Calculated properties

crystal & symmetry & theory & calculated band gap E$_g$ [eV] & experiment \\
\hline
ZrNiZn$_4$ & R3m & r²SCAN & 0.00 & - \\
AsSe2 & C2 & HSE06 & 1.81 & - \\
InSiSe$_3$ & P$\bar{3}$1m & HSE06 & 1.64 & - \\
Be$_{36}$(CPN)(CN$_2$)$_{35}$ & Fmm2 & DD-RSH-CAM & 5.32 & - \\
Mg$_2$CdZn$_2$Se$_5$ & C2 & HSE06 & 2.71 & - \\
KNa$_3$WO$_5$ & C2/m & an optimally tuned hybrid with spin-orbit coupling & 6.74 & - \\
Ba5BiIr4O18 & P1 & HSE06 & 1.55 & - \\
Cs$_2$Hg$_3$Se$_4$ & Ibam & HSE06 & 2.26 & band gap 2.6 eV \\
Pb7ZnGa16Te16Se16 & P1 & HSEsol & 1.78 & - \\
Cu$_2$BeGeTe$_4$ & I$\bar{4}$ & HSE06+D3 & 0.86 & - \\
Sr$_{24}$Sb$_7$(BO$_3$)$_8$P & P$\bar{3}$m1 & r²SCAN & 2.59 & - \\
BaZrF6 & P21/c & HSE06 & 8.75 & - \\
V$_2$Te$_2$O$_9$ & Fdd2 & DD-r2SCANH with spin-orbit coupling & 4.13 & band gap 2.0 eV (single crystal, absorption edge) \\
Rb$_4$In$_2$Te$_5$ & P$\bar{1}$ & G0W0 with spin-orbit coupling & 2.71 & - \\
HfZrS6 & Pm & HSE06 & 1.96 & - \\
CaS$_3$ & P$\bar{4}$2$_1$m & HSE06 & 2.59 & - \\